Computed values

Within HSE06+D3(BJ), NbI5 (niobium pentaiodide) in No. 2 (at 4 GPa) is found to have a computed minimum vertical band gap of 1.028 eV and a hole conductivity effective mass (directional harmonic mean) of 0.404 m₀.
A 2D form of InSe (indium monoselenide) (+1.6% uniaxial strain along a shortest lattice vector, other dimensions held) was studied in PBEsol, where its strain-induced change in total energy equals 1.285 meV atom⁻¹ and its in-plane uniaxial stress (+ tensile, − compressive) equals 0.834 N/m.
tetrafluoromethane phase II was studied in B3LYP, where its computed E_gap equals 11.87 eV.
Within LDA, CeTeF in P63/mmc is found to have a near-Fermi-level density of states (DOS, window half-width ≈ 0.2 eV) of 3.720 states/eV per atom, a spin polarisation in the vicinity of the Fermi level of 96.31 % and a largest atomic spin magnetic moment of 0.934 Bohr magnetons.
C2H9N11O8 in No. 15 was studied in PET-OMAD-S+D3(BJ) (machine-learned potential), where its min. optical phonon freq. at Γ (imag. as negative) equals -55.22 1/cm.
Within MACE-MPA-0 (machine-learned potential), Na4SrCSe in P-6m2 (remark: doubtful: it relaxed to a cell whose proportions differ from the given one's by over 8%; without LO-TO splitting) is found to have an ω_max(Γ) of 244 1/cm.
Al2TeS in No. 123 was studied in LDA, where its min. optical phonon freq. at Γ (imag. as negative) equals -186.2 1/cm.
Within r²SCAN, Nb6AlGa intermetallic in No. 38 is found to have a mean atomic volume of 17.3 Å^3/atom.
the magnesium aluminum bismuth oxide Mg2AlBiO6 in No. 146 was studied in HSE06, where its unit-cell parameter a equals 5.146 Å, its lattice parameter c equals 13.75 Å, its density ρ equals 6.013 g/cm^3, its mean nearest-neighbour distance equals 1.967 Å, its shortest bond length from Mg to its first coordination sphere equals 2.017 Å and its longest Mg bond length in the first coordination shell equals 2.160 Å.
Within evGW0@PBEsol, Sn2Al2AgLiSe8 in No. 44 (+1.5% uniaxial strain along [001]) is found to have a threshold energy for strong absorption (10 per micrometer) of 2.727 eV, a reflectivity at 589 nm of 24.39 %, an optical constant n at 589 nm of 2.901, an extinction coefficient k at 589 nm of 0.359, an optical constant n at 193 nm of 2.124 and an extinction coefficient k at 193 nm of 2.304.
Within HSE06, cubic rhenium trioxide in No. 221 is found to have a computed E_gap of 0.00 eV. In experiments on it, the band gap is 0 eV (a metal, no gap).
delta-Ga3Ni5 was studied in HSE06, where its mean atomic volume equals 11.6 Å^3/atom. When Ga3Ni5 (Cmmm) is measured, the volume is 11.92 Å³/atom (diffraction).
Cd2SeTe in No. 129 was studied in LDA, where its near-Fermi-level density of states (DOS, window half-width ≈ 0.2 eV) equals 0.361 states/eV per atom.
SnY4SiS2 in No. 119 was studied in HSE06, where its E_f equals -1.53 eV per atom.
C18H12 in C2/c (at 2 GPa) was studied in HISS, where its electron band mass equals 0.92 m₀.
Within PBEsol, Heusler Co2FeGe in No. 225 (-1% biaxial strain in the (110) plane) is found to have a net spin moment of 1.37 Bohr magnetons per atom. When unstrained Co2FeGe (Fm-3m) is measured, the net moment is 1.44 μB/atom.
Lu2Se3 (lutetium(III) selenide) in No. 148 was studied in PBEsol, where its mean atomic volume equals 26.9 Å^3/atom.
Within MACE-MPA-0 (machine-learned potential), K2BiRuO6 in Fm-3m is found to have a mean atomic volume of 15.1 Å^3/atom.
CuTlS2 in P-4m2 was studied in PET-OMat-S (machine-learned potential), where its mean atomic volume equals 22.9 Å^3/atom. Experiment gives CuTlS2 (I-42d) a volume of 21.87 Å³/atom (diffraction).
Within MS0, In4N2PSb in No. 8 (remark: doubtful: it includes the strain energy of another functional's geometry) is found to have an E_f of 0.35 eV per atom.
Within r²SCAN, Ti6SnBi2 intermetallic in No. 189 (remark: doubtful: the average over energy may be far from the value at the Fermi level itself, and can even change the other way) is found to have a near-Fermi-level density of states (DOS, window half-width ≈ 0.2 eV) of 0.705 states/eV per atom.
Within PBEsol, CaPbF6 (calcium hexafluoroplumbate) in No. 148 is found to have a min. optical phonon freq. at Γ (imag. as negative) of -64.61 1/cm.
Co2MgAsP in No. 42 (Fmm2 order) was studied in r2SCAN+rVV10, where its near-Fermi-level density of states (DOS, window half-width ≈ 0.4 eV) equals 0.386 states/eV per atom, its spin polarisation in the vicinity of the Fermi level equals 18.10 % and its largest atomic spin magnetic moment equals 0.671 Bohr magnetons.
Li4H16Sb3PC4O12 in P1 was studied in r2SCAN+D3(BJ), where its mean atomic volume equals 11.0 Å^3/atom.